Calculated properties

GGA-PBEsol predicts that CaZnSbH (R-3m) has a volume of 20 Å³ per atom.
PET-MAD-S 1.6 (machine-learned potential) predicts that CdPb3Sn2S6 (Pm) has a volume of 25 Å³ per atom.
r2SCAN+SOC gives Ti2Ru3Al (P4/mmm) a volume of 14 Å³ per atom.
mBEEF gives Sc3Ru2Ni (P4/mmm) a volume of 16 Å³ per atom.
GGA-PBEsol gives Mn2CoNi9 (P-3m1) a volume of 11 Å³ per atom.
In experiments on unstrained WS2 (R3m), the volume is 17.74 Å³/atom (diffraction). r2SCAN+D3(BJ) gives 3R-WS2 (R3m) (+3.6% uniaxial strain along [11-20]) a volume of 18 Å³ per atom.
vdW-DF3-opt2 gives Cd4S2SeTe (I-42m) a volume of 29 Å³ per atom.
r²SCAN predicts that Mg4AsPN6 (Cm) has a volume of 11 Å³ per atom.
PET-MAD-S 1.6 (machine-learned potential) predicts that Mg6ZnO7 (R-3m) has a volume of 9 Å³ per atom.
GGA-PBEsol gives Sc4Ni3PtSb4 (P-43m) a volume of 19 Å³ per atom.
rVV10 predicts that Hf2S3 (R-3m) has a volume of 21 Å³ per atom.
r²SCAN gives Cs3FI2 (P-3m1) a volume of 46 Å³ per atom.
r²SCAN predicts that PdAgO2 (Pmmm) (biaxially strained by +2% in the (001) plane) has a volume of 14 Å³ per atom.
MACE-MPA-0 (machine-learned potential) predicts that TiGe (P213) has a volume of 16 Å³ per atom.
mBEEF gives Ba2BeN2 (I4/mmm) (uniaxial [100] strain of +0.75%) a volume of 21 Å³ per atom.
GFN1-xTB (tight binding) gives PbTi2O5 (Pmmn) (external pressure of 6 GPa) a volume of 10 Å³ per atom.